Calculated properties

| compound | symmetry | method | remark | atomic volume [A^3/atom] | lab value |
|---|---|---|---|---|---|
| In10N2AsP5Sb2 | Pm | DFT-PBEsol | - | 25.2 | - |
| hexagonal Fe₅Sc | #191 | DFT-r2SCAN | doubtful | 13.9 | - |
| monoclinic ordered In₂Se₀.₅S₀.₅ | #6 | PET-MAD-S 1.6 (machine-learned potential) | - | 25.9 | - |
| tetragonal MgPd₂Y₃ | #123 | optPBE-vdW | - | 23.6 | - |
| tetragonal CFeGaLa₂ | #123 | DFT-PBEsol | - | 20.4 | - |
| monoclinic hafnium triselenide (HfSe₃) | #11 | HSE06+D3 | - | 23.7 | - |
| LiFeSi2O6 | C2/c | r²SCAN+rVV10 | not the ground state | 10.4 | volume = 10.40 Å³/atom (diffraction) |
| monoclinic ordered Ge₀.₇₅Si₀.₂₅ | #11 | PET-OMat-S+D3(BJ) (machine-learned potential) | - | 22.2 | - |
| monoclinic Ag₇Au₂Ga₂ | #12 | MACE-MPA-0 (machine-learned potential) | - | 18.1 | - |
| monoclinic C₃Lu₄NY₄ | #12 | DFT-HSE06 | - | 21.4 | - |
| Ti5Ru3 | P4/mmm | DFT-r2SCAN | - | 14.9 | - |
| monoclinic CSi₅Sn₂ | #8 | DFT-PBEsol | - | 20.1 | - |
| VSn | P6/mmm | DFT (LDA) | - | 19.0 | - |
| tetragonal Hf₄MoNb₄Ta₃ | #107 | DFT-r2SCAN | - | 19.1 | - |
| Ti3Fe | Pm-3n | HISS | - | 14.5 | - |
| orthorhombic Al₃As₄Ga₂Sb | #44 | DFT-PBEsol | - | 23.9 | - |
| hexagonal GaIn₂Mg₆ | #189 | DFT-r2SCAN | - | 21.7 | - |
| orthorhombic Cd₃MnNiZn₃ | #38 | DFT-PBEsol | - | 15.4 | - |
| tetragonal indium(II) oxide (InO) | #139 | SG4 | - | 18.2 | - |
| tetragonal ordered InAs₀.₂Sb₀.₈ | #82 | DFT-r2SCAN | - | 33.8 | - |
| tetragonal CuInPt₂ | #123 | WC | - | 15.3 | - |
| orthorhombic Cr₇FeV | #42 | DFT-r2SCAN | - | 11.5 | - |
| 1T-titanium disulphide | #164 | rev-vdW-DF2 | - | 18.7 | volume = 18.96 Å³/atom (diffraction) |
| LiTl2GaF6 | P-3m1 | SevenNet-l3i5 (machine-learned potential) | - | 16.2 | - |
| monoclinic As₄GeSnZn₂ | #5 | PBEsol+D3 | - | 23.5 | - |
| LaIrZn | P-6m2 | DFT-PBEsol | - | 21.2 | - |
| orthorhombic Bi₂CsPtRb | #63 | DFT-PBEsol | - | 37.7 | - |
| orthorhombic BaCuSbSn | #63 | PET-MAD-S 1.6 (machine-learned potential) | - | 27.4 | - |
| tetragonal GaHfPt₆ | #123 | DFT-HSE06 | - | 15.4 | - |
| Lu2Cu2Co2AsP3 | C2 | DFT-r2SCAN | - | 14.2 | - |
| rhombohedral Cs₂K₂Sb₂Zn | #166 | DFT-HSE06 | - | 48.4 | - |
| hexagonal Cl₃CoK | #194 | DFT-r2SCAN | - | 24.4 | - |